Calculated properties

| formula | space group | case | theory | remark | highest optical phonon frequency at Γ [cm-1] | experimental value |
|---|---|---|---|---|---|---|
| tetragonal Ba3In2Zn | P4/mmm | - | HSE | without LO-TO splitting | 93 | - |
| rhombohedral MgTi2C | R3m | - | GGA-PBEsol | without LO-TO splitting | 655 | - |
| Ag2Cu3Al2 | C2/m | - | HSE12 | without LO-TO splitting | 259 | - |
| Na2YGaS4 | I-4 | - | r²SCAN | without LO-TO splitting | 349 | - |
| MgHfRuPt | F-43m | - | PET-MAD-S 1.6 (machine-learned potential) | without LO-TO splitting | 286 | - |
| tetragonal CaMgZn2Al | I-4m2 | - | r²SCAN | without LO-TO splitting | 272 | - |
| monoclinic CdAlSiN3 | P21 | under biaxial strain of +1.5% in the (100) plane | GGA-PBEsol | without LO-TO splitting | 872 | - |
| tetragonal AgBiS2 | P-4m2 | - | r²SCAN | without LO-TO splitting | 234 | - |
| Li3TaS4 | P-43m | - | GGA-PBEsol | without LO-TO splitting | 457 | - |
| rhombohedral ordered MgSe0.5Te0.5 | R-3m | ε_[1-100] = +1%, uniaxial | GGA-PBEsol | without LO-TO splitting | 301 | - |
| zinc-blende ZnS | F-43m | -1% uniaxial strain along [001] | GGA-PBEsol | without LO-TO splitting | 282 | unstrained ZnS (F-43m): highest zone-centre phonon 278 cm⁻¹ (at 16 K, by Raman scattering) |
| moganite (SiO2) | C2/c | +1.5% biaxial strain in the (010) plane | r²SCAN | without LO-TO splitting | 1204 | unstrained SiO2 (rutile (stishovite), P42/mnm): highest zone-centre phonon 967 cm⁻¹ (Raman scattering) |
| tetragonal Ti5Ir | P4/mmm | - | PET-OMAD-S (machine-learned potential) | without LO-TO splitting | 289 | - |
| SrPdAl3 | I4mm | - | vdW-DF3-opt1 | without LO-TO splitting | 310 | - |
| Sc6CoO12 | R-3 | - | GGA-PBEsol | without LO-TO splitting | 660 | - |
| rhombohedral LaNiCu2 | R3m | - | PET-OMat-S (machine-learned potential) | without LO-TO splitting | 234 | - |
| Zr2CuGe | P4/mmm | - | r²SCAN | without LO-TO splitting | 258 | - |
| trigonal ordered Rb0.5K2.5P | P3m1 | under biaxial strain of +0.75% in the (0001) plane | Hartree-Fock | without LO-TO splitting | 183 | - |
| Co2AuIn | P4/mmm | - | MACE-MPA-0 (machine-learned potential) | without LO-TO splitting | 200 | - |
| rhombohedral Cs3Au3P2 | R-3m | +2.25% [11-20] uniaxial strain, lateral dimensions fixed | r²SCAN | without LO-TO splitting | 302 | - |
| MgHfRhGa | F-43m | - | GGA-PBEsol | without LO-TO splitting | 277 | - |
| orthorhombic Na2PtSe2 | Cmc21 | ε_[010] = +2.4%, uniaxial | PET-MAD-S 1.6 (machine-learned potential) | without LO-TO splitting | 227 | - |
| orthorhombic Ti3NiN | Cmcm | - | HSE | without LO-TO splitting | 586 | - |
| Fe2P-type Pd2Ge | - | under biaxial strain of -3% in the (0001) plane | GGA-PBEsol | without LO-TO splitting | 262 | - |